- AgCu$_{2}$AsTe$_{4}$ [I$\bar{4}$2m, tetragonal], (001)-plane biaxial strain: +1.6%, cell clamped out of plane: HSE (remark: doubtful) theoretical direct gap E$_{g}$,dir 0.249 eV
- TaGe [I4$_{1}$md, tetragonal]: HSE (remark: without LO-TO splitting) top zone-centre optical mode 262 cm⁻¹
- InAl4P3As2 [R3m], at 1.5 GPa: GGA-PBEsol min. optical phonon freq. at Γ (imag. as negative) 45.67 cm⁻¹, average high-frequency dielectric constant 9.198, n$_{avg}$ (long-wavelength limit, mean over directions) 3.033, Δn (n$_{e}$ − n$_{o}$) 0.020
- BeZnTe$_{2}$ [P$\bar{4}$m2, tetragonal], uniaxial strain ∥ [110]: +1.6%, transverse dimensions constant: GGA-PBEsol low-frequency dielectric constant 10.2
- NiAs-type scandium monotelluride: r²SCAN volume 25.7 Å3/atom
- Pt$_{3}$Rh [Cmmm, orthorhombic]: rSCAN theoretical VBM–CBM gap 0.00 eV
- TaNb2N3 [R32]: PET-OMAD-S (machine-learned potential) formation energy -1.36 eV atom⁻¹
- HP1-SiS2 [P21/c], at 8 GPa: HSE06+D3 volume 18.4 Å3/atom [lab value: SiS2 (I-42d) at ambient pressure: volume 21.34 Å³/atom (diffraction)]
- SrNiF$_{6}$ [R$\bar{3}$m, rhombohedral], under biaxial strain of -4.5% in the (11$\bar{2}$0) plane: HSE theoretical direct gap E$_{g}$,dir 3.811 eV
- BaSi2 [P6/mmm]: r²SCAN density of electronic states g(E) within roughly 0.2 eV on either side of the Fermi level 0.581 states/eV per atom, ⟨v$_{F}$⟩ 5.967 10⁵ m/s, ΔE relative to P$\bar{3}$m1 33.18 meV/atom
- Ta$_{8}$Ga [I4/mmm, tetragonal]: GGA-PBEsol formation energy -0.04 eV atom⁻¹
- SrHgF$_{4}$ [P4/mmm, tetragonal]: LDA theoretical VBM–CBM gap 2.64 eV
- Ga$_{3}$AsSb$_{2}$ [Imm2, orthorhombic]: HSE theoretical direct gap E$_{g}$,dir 0.757 eV
- Sc$_{2}$ZrIn [Pmmm, orthorhombic]: LDA (remark: doubtful: the average over energy may be far from the value at the Fermi level itself, and can even change the other way) density of electronic states g(E) within roughly 0.2 eV on either side of the Fermi level 1.136 states/eV per atom
- CsMg4SbBi2 [P4/mmm]: r²SCAN formation energy -0.55 eV atom⁻¹
- In4Al2N5Sb [P3m1]: GGA-PBEsol (remark: doubtful) density of electronic states g(E) within roughly 0.4 eV on either side of the Fermi level 0.157 states/eV per atom
- BiSbAlS$_{4}$I [Cm, monoclinic]: r2SCAN+D3(BJ) conduction-band effective mass 0.44 m₀
- CaCdSe2 [P4/mmm]: GGA-PBEsol formation energy -1.23 eV atom⁻¹
- K$_{2}$AlH$_{5}$ [P4/mmm, tetragonal]: r2SCAN+D3(BJ) low-frequency dielectric constant 6.2
- PbZn$_{3}$Se$_{2}$Te$_{2}$ [Amm2, orthorhombic], at the lattice parameters of PbCd$_{3}$Se$_{2}$Te$_{2}$: GGA-PBEsol (remark: without LO-TO splitting) top zone-centre optical mode 166 cm⁻¹
- Mn2Co3Al [Cmmm], +1.5% biaxial strain in the (100) plane: GGA-PBEsol min. optical phonon freq. at Γ (imag. as negative) 146.3 cm⁻¹
- K$_{2}$InF$_{5}$ [P4/mmm, tetragonal]: GGA-PBEsol formation energy -2.64 eV atom⁻¹
- MnPb$_{2}$ [I4/mcm, tetragonal], under +3% shear between [110] and [001]: LDA magnetization M 0.00 μB/atom
- FeAuNi [I4mm, tetragonal]: PET-OMat-S (machine-learned potential) (remark: without LO-TO splitting) top zone-centre optical mode 245 cm⁻¹